| Formula | Symmetry | Case | Method | Calculated band gap [eV] | lab value |
|---|---|---|---|---|---|
| rock salt cadmium oxide | - | -0.75% biaxial strain in the (110) plane | rev-vdW-DF2 | 0.00 | unstrained CdO (Fm-3m): band gap 0.8 eV |
| Mg2Rb2SnTe4 | C2/m | - | PBEsol | 1.14 | - |
| InGa3Al2Sb6 | P3m1 | - | WC | 0.00 | - |
| Au2Cu2ScSn | Imm2 | - | r2SCAN | 0.00 | - |
| CuNa2S4Sb | I-42m | - | GW (G0W0 from HSE06) | 2.16 | - |
| Ge4As7N | R3 | - | HSE06 | 0.00 | - |
| Ge3LaPt | I4mm | +1.5% uniaxial strain along [001] | PBEsol | 0.00 | - |
| In3Al3P5As | P3m1 | - | HSE06 | 1.65 | - |
| Ba4Tl3InSb4 | Cm | - | r2SCAN | 0.89 | - |
| CaPb2Te3 | Immm | - | GW (G0W0 from r2SCAN) | 1.62 | - |
| B2CLaRh2 | I4/mmm | - | HSE06 | 0.00 | - |
| vanadium(II) chloride | C2/m | +1.5% shear strain between [010] and [001] | PBEsol+DMFT | 3.31 | - |